Simulation summary

1. tungsten tetrachloride (WCl₄) in C2/m: MS2 unit-cell parameter a 12.557 angstrom, b-axis length 6.440 angstrom, c-axis length 8.404 angstrom, β angle 130.35 degrees [measured: a = 11.782, b = 6.475, c = 8.062 Å (single crystal, single-crystal X-ray diffraction, on the paper's own axes)]
2. cadmium silicon phosphide chalcopyrite: HSE06+D3 unit-cell parameter a 5.625 angstrom, c-axis length 10.350 angstrom [measured: a = 5.678 Å]
3. scheelite strontium tungstate in I4₁/a: r2SCAN+rVV10 unit-cell parameter a 5.404 angstrom, c-axis length 11.838 angstrom [measured: a = 5.4 Å (tetragonal)]
4. Magnéli phase V₅O₉ in P1̄: BEEF-vdW unit-cell parameter a 5.537 angstrom, b-axis length 7.072 angstrom, c-axis length 8.446 angstrom, interaxial angle alpha 69.37 degrees, β angle 75.15 degrees, lattice angle γ 70.81 degrees [measured: a = 5.47 Å (four-circle X-ray diffraction, on the paper's own axes)]
5. beta-palladium hydride: PBE unit-cell parameter a 4.132 angstrom [measured: a = 4.02 Å (diffraction)]
6. defect chalcopyrite mercury gallium selenide in I4̄: r2SCAN unit-cell parameter a 5.807 angstrom, c-axis length 10.852 angstrom [measured: a = 5.715, c = 10.78 Å (defect chalcopyrite, 298 K)]
7. sodium triborate (NaB₃O₅) in P2₁/c: vdW-DF3-opt2 unit-cell parameter a 8.854 angstrom, b-axis length 11.121 angstrom, c-axis length 12.104 angstrom, β angle 89.90 degrees
8. green phase BaTm₂CuO₅: PBE unit-cell parameter a 12.101 angstrom, b-axis length 5.638 angstrom, c-axis length 7.141 angstrom [measured: a = 12.095, b = 5.6, c = 7.06 Å (diffraction, on the paper's own axes)]
9. gamma-copper iodide in F4̄3m: PBE unit-cell parameter a 6.075 angstrom [measured: a = 6.08 Å (zincblende, X-ray diffraction)]
10. beta-GaS in P63/mmc: r2SCAN-L unit-cell parameter a 3.606 angstrom, c-axis length 16.305 angstrom [measured: a = 3.587, c = 15.492 Å (hexagonal)]
11. SmBiW₂O₉ in Pnma: r2SCAN unit-cell parameter a 32.483 angstrom, b-axis length 5.675 angstrom, c-axis length 4.001 angstrom [measured: a = 32.38, b = 5.664, c = 3.996 Å (293 K, diffraction, on the paper's own axes)]
12. antifluorite Rb2S in Fm-3m: revPBE unit-cell parameter a 7.981 angstrom [measured: a = 7.65 Å]